{"formula": "beta-Si₃N₄", "case": "-0.8% (0001) biaxial strain", "xc": "PET-OMAD-S (machine-learned potential)", "mean atomic volume [Å³/atom]": 10.4, "observed": "unstrained Si3N4 (P63/m): volume 10.42 Å³/atom (diffraction)"}
{"formula": "Hg₄S₂SeTe", "sg": "No. 156", "case": "P3m1 configuration, 40% heteroatomic pairs", "xc": "PET-OMat-S+D3(BJ) (machine-learned potential)", "mean atomic volume [Å³/atom]": 29.1}
{"formula": "BaCd2P2", "sg": "P-3m1", "xc": "GGA-PBE", "mean atomic volume [Å³/atom]": 26.0}
{"formula": "YSc₄N₅", "sg": "No. 71", "case": "-1.6% (001) biaxial strain", "xc": "PET-OMAD-S+D3(BJ) (machine-learned potential)", "mean atomic volume [Å³/atom]": 11.2}
{"formula": "W₂Mo₂S₇Se", "sg": "No. 6", "xc": "PBE+D3(BJ)", "mean atomic volume [Å³/atom]": 17.7}
{"formula": "CSi₃O₈", "sg": "No. 5", "xc": "GGA-PBE", "mean atomic volume [Å³/atom]": 12.2}
{"formula": "Cs₂RbBiF₆", "sg": "No. 225", "case": "-0.8% (001) biaxial strain", "xc": "r²SCAN", "mean atomic volume [Å³/atom]": 23.3, "observed": "unstrained Cs2RbBiF6 (Fm-3m): volume 22.96 Å³/atom (diffraction)"}
{"formula": "Ta₂WCo₉", "sg": "No. 160", "case": "uniaxial strain ∥ [0001]: +0.75%", "xc": "GGA-PBEsol", "mean atomic volume [Å³/atom]": 11.4}
{"formula": "Ce₂ZrO₆", "sg": "No. 164", "xc": "BLYP+U", "mean atomic volume [Å³/atom]": 13.4}
{"formula": "In₂AsPO₈", "sg": "No. 5", "xc": "GGA-PBE", "mean atomic volume [Å³/atom]": 14.7}
{"formula": "TiMo₂TaS₈", "sg": "No. 25", "xc": "r2SCAN+rVV10", "mean atomic volume [Å³/atom]": 18.7}
{"formula": "Sn3Ge5", "sg": "Pm", "case": "+1% biaxial strain in the (001) plane", "xc": "r²SCAN", "mean atomic volume [Å³/atom]": 27.9}
{"formula": "CdI2-type TiTe₂", "xc": "r2SCAN+rVV10", "mean atomic volume [Å³/atom]": 27.4, "observed": "volume 26.76 Å³/atom (diffraction)"}
{"formula": "TaNbW₂S₈", "sg": "No. 65", "xc": "DFT-LDA", "mean atomic volume [Å³/atom]": 18.7}
{"formula": "RuNiAl₂", "sg": "No. 123", "case": "+2% (110) biaxial strain", "xc": "PET-MAD-S 1.6 (machine-learned potential)", "mean atomic volume [Å³/atom]": 13.0}
{"formula": "TaTiRu2Co2", "sg": "Imm2", "xc": "GGA-PBEsol", "mean atomic volume [Å³/atom]": 13.5}
{"formula": "LaFeO3", "sg": "Pm-3m", "xc": "r²SCAN", "remark": "doubtful", "mean atomic volume [Å³/atom]": 11.7, "observed": "LaFeO3 (Pnma): volume 12.14 Å³/atom (275 K, diffraction)"}
{"formula": "PbSnSe₂", "sg": "No. 166", "xc": "MS2", "mean atomic volume [Å³/atom]": 27.6}
{"formula": "SiO2", "sg": "I-4", "case": "+0.75% biaxial strain in the (110) plane", "xc": "non-SCC DFTB (tight binding)", "mean atomic volume [Å³/atom]": 15.1, "observed": "unstrained SiO2 (P3221): volume 12.57 Å³/atom (diffraction)"}
{"formula": "rutile WO₂", "sg": "No. 136", "case": "-3% (110) biaxial strain", "xc": "GGA-PBEsol", "mean atomic volume [Å³/atom]": 10.4, "observed": "unstrained WO2 (P21/c): volume 11.09 Å³/atom (diffraction)"}
{"formula": "Li₂MnF₆", "sg": "No. 163", "case": "uniaxial strain ∥ [0001]: +4.5%", "xc": "GGA-PBE", "mean atomic volume [Å³/atom]": 11.2, "observed": "unstrained Li2MnF6 (P-3m1): volume 10.44 Å³/atom (diffraction)"}
{"formula": "TaAs", "sg": "No. 109", "case": "-0.5% (001) biaxial strain", "xc": "GGA-PBE", "mean atomic volume [Å³/atom]": 17.5}
{"formula": "NiAl₇", "sg": "No. 187", "xc": "EAM (force field)", "remark": "doubtful: it relaxed to a cell whose proportions differ from the given one's by over 8%", "mean atomic volume [Å³/atom]": 16.2}
{"formula": "Be₄I₅Br₃", "sg": "No. 1", "xc": "PBE+D3(BJ)", "mean atomic volume [Å³/atom]": 31.1}